Calculated properties

orthorhombic In2GaAlSb4 (#25) by GGA-PBEsol → lattice constant a 4.471 Å, lattice constant b 8.951 Å, lattice constant c 6.330 Å, density 5.332 g/cm³, mean distance to the nearest neighbour 2.707 Å, mean distance from Sb to its 4 nearest neighbours 2.741 Å
tetragonal Mg2SnSiN4(100) (#82), 11.8 Å film by LDA → work function 5.70 eV
tetragonal RbLiS(100) (#129), 10.9 Å film by GGA-PBEsol → electron affinity 1.65 eV
Ge4STeSe2 (Pm) by rev-vdW-DF2 (remark: doubtful) → mean electron effective mass 0.23 electron masses
omega-phase titanium(10-10), 12.9 Å film by LDA → mean distance to the nearest neighbour 2.626 Å, distance between the film's outermost nuclei 11.27 Å, shortest distance between two atoms 2.541 Å
Sn2GeSiO8 (P-1) by GGA-PBEsol → mean electron effective mass 0.24 electron masses
rhombohedral Cd3Zn2S3Se2 (#160) by r²SCAN → formation energy -0.82 eV per atom
tetragonal Li4BaN2(110) (#141), 6.8 Å film by GGA-PBE → mean distance to the nearest neighbour 2.015 Å, distance between the film's outermost nuclei 6.095 Å, shortest distance between two atoms 1.856 Å
orthorhombic ordered Hf0.75Zr0.25 (#25), Nb at the Zr position (NbZr), 12.5% Nb by GGA-PBEsol → lattice constant a 3.157 Å, lattice constant b 5.029 Å, lattice constant c 5.463 Å, mean distance from the doped site to its 12 nearest neighbours 3.098 Å, change in volume per atom -0.628 %
monoclinic Ir2B3 (#12) by GGA-PBE → volume 10.2 Å³ per atom
trigonal SbTe2 (#164), neutral antisite Sb on the Te sublattice (SbTe), 27-atom cell, Te-rich by MACE-MPA-0 (machine-learned potential) (remark: doubtful: it relaxed to a cell whose proportions differ from the given one's by over 8%) → formation energy 0.64 eV
anatase-type SnO2 (I41/amd), (110) surface, 4.3 Å film by GGA-PBE (remark: doubtful: it includes the strain energy of another functional's geometry) → surface energy 1.47 J/m²
rhombohedral ordered CdS0.5Te0.5 (#160) by PET-OMAD-S (machine-learned potential) → formation energy -0.46 eV per atom
Mg3P2 (Pn-3m) by GGA-PBEsol → volume 21.4 Å³ per atom [expt.: volume = 20.75 Å³/atom (diffraction)]
monoclinic yttrium niobate, neutral vacancy on the O sublattice (VO) (4-fold site), 24-atom cell by r²SCAN → largest shift of a host atom 0.094 Å
orthorhombic ZrPtSi2 (#26), neutral vacancy on the Pt sublattice (VPt), 32-atom cell, from the pure elements by r²SCAN → formation energy 2.40 eV
CsRb3Pt2Cl12 (P-4m2) by GGA-PBE → transverse speed of sound in a polycrystal 1.222 km/s, elastic Debye temperature 129.4 K
zinc-blende ZnS(110), 7.6 Å film by r²SCAN → ionization potential 6.32 eV [expt.: ionisation energy = 7.5 eV ((110) face, photoemission)]
BiVO4 (P4/nbm), (100) surface, 11.2 Å film by HSE06+D3(BJ) → calculated smallest direct gap 2.801 eV
trigonal ordered WS1.5Se0.5 (#156), neutral antisite W on the Se sublattice (WSe), 24-atom cell by rev-vdW-DF2 → mean outward shift of the defect site's first shell of neighbours -0.061 Å, largest shift of a host atom 0.066 Å
monoclinic Zn2GeSiN4 (#7), neutral antisite Ge on the Zn sublattice (GeZn) (site 2 of 2), 32-atom cell by GLLB-SC → calculated gap between filled and empty levels 1.798 eV
C40 vanadium disilicide(0001) (#181), 6.4 Å film by r²SCAN → net magnetic moment 0.37 μB per atom
tetragonal BaBiO2Br(100) (#107), 8.1 Å film by HSE → ionization potential 5.54 eV
tetragonal KInTe2(101) (#140), 8.5 Å film by rSCAN → ionization potential 5.03 eV